Ga2Mg3La in No. 65 | r2SCAN | cell volume per atom 23.1 Å^3/atom
Hg2WO4 in C2/c | r2SCAN+U | cell volume per atom 16.4 Å^3/atom
Co2Nd3B2N3 in No. 139 | r2SCAN | cell volume per atom 13.2 Å^3/atom
Gd2AsO5 in No. 85 | r2SCAN | cell volume per atom 12.8 Å^3/atom
ZnAl2Te4 in I-4 | r2SCAN | cell volume per atom 31.1 Å^3/atom
LaSrLiF6 in No. 174 | HSE06 | cell volume per atom 13.8 Å^3/atom
Zn2Au3Sr2 in No. 63 | r2SCAN | cell volume per atom 23.2 Å^3/atom
Ga2SiS in I-42d | r2SCANh | cell volume per atom 21.4 Å^3/atom
AlCuSeS in No. 24 | r2SCAN+rVV10 | cell volume per atom 19.7 Å^3/atom
fcc Fe23B6 | r2SCAN | cell volume per atom 10.4 Å^3/atom; vs lab value: volume 10.74 Å³/atom (diffraction)
inverse spinel magnesium orthostannate in No. 74 | r2SCAN | cell volume per atom 11.5 Å^3/atom
YSb3Se6 in No. 11 | r2SCAN+rVV10 | cell volume per atom 28.6 Å^3/atom
GaZnAsS in No. 160 | r2SCAN+rVV10 | cell volume per atom 21.0 Å^3/atom
EuIr2P2 in P3221 | r2SCAN | cell volume per atom 18.2 Å^3/atom
Al3NiHf2 in No. 166 | r2SCAN | cell volume per atom 16.1 Å^3/atom
MAX-phase chromium aluminum carbide | r2SCAN | cell volume per atom 11.3 Å^3/atom
Al3Ni12Mg in No. 123 | r2SCAN | cell volume per atom 11.2 Å^3/atom
V2FeAgO7 in No. 2 | r2SCAN+U | cell volume per atom 12.9 Å^3/atom; vs lab value: volume 12.93 Å³/atom (293 K, diffraction)
Cu8In in P-31m | r2SCAN | cell volume per atom 12.5 Å^3/atom
Sn2AlNb5 in No. 140 | r2SCAN | cell volume per atom 18.5 Å^3/atom
CuKS in No. 62 | r2SCANh | cell volume per atom 29.4 Å^3/atom
GaCr3C2 in No. 194 | r2SCAN | cell volume per atom 10.9 Å^3/atom
sodium indium tungstate in No. 13 | HSE06 | cell volume per atom 12.4 Å^3/atom; vs lab value: volume 12.27 Å³/atom (diffraction)
Ni2Y2Se in No. 166 | r2SCAN | cell volume per atom 20.3 Å^3/atom